Simulation summary

* Hg₂CrO₄ [I4/mmm, #139]: GGA-PBE total magnetic moment per atom 0.14 μB per atom
* AgCu₂In [F4̄3m, #216]: rev-vdW-DF2 atomic volume 16.1 Å3/atom
* GaAs (gallium arsenide) [P6₃/mmc, #194]: DFT-LDA vL (polycrystal) 4.163 km/s, vt (polycrystal) 1.826 km/s, Debye temperature ΘD from the average sound velocity 232.1 K; vs experiment: GaAs (F-43m): longitudinal speed of sound = 5.2 km/s (293 K), transverse speed of sound = 3.35 km/s (single crystal, 300 K, piezoelectrically active shear mode); GaAs (zincblende, F-43m): Debye temperature = 344 K (300 K)
* WMoN2 [Imm2], -1.2% uniaxial strain along [010]: GGA-PBE calculated band-gap energy 0.00 eV
* anti-NiAs-type niobium nitride: r²SCAN ΔHf -1.36 eV per atom; vs experiment: NbN (phase not stated): formation enthalpy = -235.1 kJ/mol (298 K)
* Hf₂Zr₅CN₆ [Cm, #8]: GGA-PBEsol atomic volume 11.8 Å3/atom
* Al₂AsBi [R3m, #160]: HSE calculated Eg (direct) 0.395 eV
* Cd₃MgZn₂O₆ [P31m, #157], +0.5% [112̄0] uniaxial strain: r²SCAN frequency of the lowest Γ-point optical mode (negative values denote imaginary frequencies) 71.81 cm^-1
* ordered Hf₀.₂₅Zr₀.₇₅O₂ [I4̄2m, #121]: HSE06@PBE calculated band-gap energy 6.18 eV
* Ba₂H₃NO₆ [P6̄2m, #189], keeping the Sr₂H₃NO₆ lattice: r²SCAN CBM effective mass 3.56 m_0
* Mn₂PCl [P6̄m2, #187]: DFT-LDA largest atomic spin magnetic moment 4.038 μB
* In4PAs2Sb [Pmm2], +1.2% biaxial strain in the (001) plane: GGA-PBEsol maximum first-shell In–neighbour separation r_max 2.813 Å, strain along the (001) plane normal -1.357 %
* PbCdSe2 [R-3m], +3% biaxial strain in the (0001) plane: GGA-PBEsol strain-induced change in total energy 11.28 meV atom⁻¹, average in-plane stress (tensile positive) 2.399 GPa
* B1 zirconium carbide: GGA-PBE atomic volume 13.2 Å3/atom; vs experiment: volume = 12.98 Å³/atom (298 K, diffraction)
* HfGeSi [Fdd2, #43]: PET-MAD-S 1.6 (machine-learned potential) (remark: without LO-TO splitting) ω_max(Γ) 315 cm^-1
* InN (indium nitride), under biaxial strain of -1% in the (112̄0) plane: SevenNet-l3i5+D3(BJ) (machine-learned potential) (remark: without LO-TO splitting) ω_max(Γ) 574 cm^-1; vs experiment: InN (F-43m): highest zone-centre phonon = 457 cm⁻¹ (film, Raman scattering)
* Ta₃Mo₂VC₆ [Pm, #6]: GGA-PBE min. C–1NN distance 2.054 Å, maximum first-shell C–neighbour separation r_max 2.300 Å
* cubic K2ReBr6 [Fm-3m]: PBE0@PBE (remark: not the ground state) total magnetic moment per atom 0.33 μB per atom
* C [Fd-3m]: HSE calculated band-gap energy 5.28 eV; vs experiment: band gap = 5.5 eV (diamond, 298 K)
* InB2N3 [C2/m]: DFT-LDA D(E) averaged from about 0.4 eV below to about 0.4 eV above EF 0.086 states/eV per atom
* face-centered cubic cobalt: GGA-PBEsol total magnetic moment per atom 1.63 μB per atom; vs experiment: saturation moment per atom = 1.7 μB (fcc, approximate value)
* MnCoNi [P3m1], +1.5% biaxial strain in the (0001) plane: GGA-PBEsol (remark: doubtful) total magnetic moment per atom 0.40 μB per atom
* ZrRuN₂ [P4/mmm, #123]: r²SCAN total magnetic moment per atom 0.11 μB per atom
* WS₂ (tungsten disulfide), two-dimensional (2D) nanosheet, isotropic in-plane strain of -0.5%: GGA-PBEsol hole effective mass (harmonic mean over directions) 0.417 m_0, strain-induced change in total energy 0.925 meV atom⁻¹, mean in-plane 2D stress (positive = tensile) -0.946 N/m